Relaxed structures from a DFT study of interstitial Au in GeSi (F-43m)

They can include metastable forms and reference structures, such as a clean host or a free molecule. Learned potentials proposed many of the starting structures, and made any amorphous part.

A periodic cell (AuGe27Si27, charge +1), relaxed in r2SCAN with forces of up to 0.21 eV/Å left:
55
Lattice="-8.3202 0 8.3202 0 8.3202 8.3202 -8.3202 8.3202 0" pbc="T T T"
Ge -2.672 2.657 0.034
Ge -5.501 5.516 0.023
Ge -0.039 2.667 2.661
Ge -5.543 8.297 2.76
Si -4.156 4.165 4.133
Si -9.708 9.689 4.139
Si -6.931 6.933 4.152
Ge -5.516 0.028 5.492
Ge -2.774 2.768 5.507
Ge -5.545 5.538 5.522
Ge -0.042 5.524 5.487
Ge -8.313 8.323 5.532
Ge -2.778 8.3 5.525
Ge -10.925 5.568 5.61
Ge -5.582 10.935 5.575
Si -6.933 4.17 6.908
Si -4.173 6.933 6.907
Si -12.474 9.724 6.903
Si -9.725 12.479 6.898
Si -9.682 7.022 6.989
Si -7.005 9.705 6.984
Ge -5.549 2.768 8.278
Ge -8.321 5.547 8.292
Ge -2.783 5.539 8.278
Ge -5.553 8.322 8.29
Ge -11.113 8.368 8.338
Ge -8.36 11.131 8.337
Si -15.223 9.656 9.64
Si -9.653 15.205 9.636
Si -9.694 4.164 9.681
Si -12.465 6.942 9.702
Si -7.015 7.021 9.652
Si -4.159 9.681 9.692
Si -9.755 9.774 9.729
Si -12.494 12.486 9.655
Si -6.917 12.474 9.703
Ge -5.626 5.583 10.907
Ge -2.686 8.315 10.991
Ge -11.087 5.533 11.067
Ge -8.364 8.367 11.085
Ge -11.143 11.143 11.119
Ge -5.527 11.083 11.073
Ge -8.297 13.853 11.082
Si -9.723 6.943 12.446
Si -15.398 12.422 12.357
Si -12.419 15.366 12.385
Si -12.484 9.679 12.465
Si -6.927 9.72 12.45
Si -9.675 12.479 12.472
Au -13.374 13.348 13.37
Ge -8.301 11.083 13.846
Si -9.655 9.652 15.21
Si -15.189 15.188 15.175
Si -12.367 12.406 15.389
Ge -16.578 16.57 16.567

A periodic cell (AuGe27Si27, charge +1), relaxed in r2SCAN with forces of up to 0.14 eV/Å left:
55
Lattice="-8.3202 0 8.3202 0 8.3202 8.3202 -8.3202 8.3202 0" pbc="T T T"
Ge -0.031 0.003 0.032
Ge -2.703 2.682 0.079
Ge -5.505 5.544 0.083
Ge -0.072 2.685 2.71
Ge -5.541 2.782 2.778
Ge -8.317 5.546 2.785
Ge -2.775 5.549 2.779
Ge -5.546 8.317 2.785
Si -4.161 4.173 4.164
Si -6.932 6.937 4.167
Si -9.731 9.686 4.177
Ge -2.771 2.786 5.544
Ge -5.548 5.548 5.549
Ge -0.067 5.548 5.504
Ge -8.316 8.317 5.549
Ge -2.778 8.319 5.547
Ge -5.541 11.013 5.548
Ge -5.556 0.088 5.555
Ge -8.322 2.784 5.554
Ge -11.027 5.539 5.589
Si -6.934 4.172 6.935
Si -4.161 6.937 6.929
Si -12.464 9.744 6.949
Si -9.707 12.484 6.935
Si -9.694 6.969 6.963
Si -6.951 9.704 6.95
Ge -5.555 2.779 8.319
Ge -8.321 5.549 8.319
Ge -2.776 5.546 8.31
Ge -11.086 8.35 8.328
Ge -5.548 8.317 8.312
Ge -8.312 11.114 8.318
Si -9.706 4.18 9.712
Si -12.448 6.974 9.728
Si -6.962 6.971 9.688
Si -15.24 9.69 9.695
Si -9.704 9.748 9.703
Si -4.178 9.687 9.73
Si -12.477 12.481 9.69
Si -6.936 12.483 9.723
Si -9.716 15.231 9.717
Ge -5.587 5.538 11.016
Ge -8.328 8.35 11.082
Ge -11.096 11.111 11.09
Ge -11.09 16.631 11.086
Si -9.722 6.974 12.45
Si -15.344 12.405 12.374
Si -12.457 9.704 12.461
Si -6.953 9.743 12.466
Si -9.702 12.479 12.479
Si -12.481 15.293 12.47
Au -13.893 13.721 13.908
Si -9.691 9.692 15.242
Si -15.279 15.319 15.288
Si -12.376 12.401 15.36

A periodic cell (AuGe27Si27, charge -1), relaxed in r2SCAN with forces of up to 0.12 eV/Å left:
55
Lattice="-8.3202 0 8.3202 0 8.3202 8.3202 -8.3202 8.3202 0" pbc="T T T"
Ge -5.527 5.497 0.045
Ge -2.668 0.035 2.652
Ge -0.012 2.696 2.689
Si -4.154 4.147 4.134
Si -6.927 6.932 4.137
Si -9.691 9.7 4.132
Ge -5.503 0.029 5.485
Ge -2.762 2.754 5.516
Ge -5.543 5.532 5.524
Ge -0.058 5.496 5.509
Ge -10.993 5.555 5.53
Ge -8.312 8.315 5.526
Ge -5.565 10.996 5.546
Si -6.93 4.149 6.911
Si -4.158 6.932 6.911
Si -9.683 6.958 6.928
Si -12.478 9.721 6.902
Si -6.961 9.69 6.94
Si -9.739 12.476 6.918
Ge -5.546 2.754 8.299
Ge -8.317 5.541 8.296
Ge -2.773 5.542 8.306
Ge -11.103 8.32 8.301
Ge -5.548 8.316 8.296
Ge -8.338 11.1 8.316
Si -15.253 9.656 9.644
Si -9.653 15.264 9.637
Si -9.696 4.161 9.679
Si -12.479 6.928 9.698
Si -6.952 6.958 9.666
Si -9.724 9.715 9.704
Si -4.154 9.702 9.671
Si -12.476 12.472 9.667
Si -6.938 12.473 9.717
Ge -5.556 5.549 10.973
Ge -11.084 5.533 11.066
Ge -13.859 8.312 11.068
Ge -8.324 8.32 11.085
Ge -11.11 11.095 11.095
Ge -5.535 11.072 11.063
Ge -8.323 13.861 11.074
Si -15.33 12.418 12.391
Si -12.388 15.348 12.356
Si -9.715 6.926 12.461
Si -12.487 9.681 12.47
Si -6.92 9.717 12.457
Si -9.682 12.474 12.458
Au -13.669 13.72 13.647
Ge -11.086 8.31 13.843
Ge -8.316 11.072 13.844
Si -9.66 9.658 15.232
Si -15.168 15.173 15.151
Si -12.414 12.419 15.313
Ge -11.027 11.024 16.628
Ge -16.576 16.56 16.558
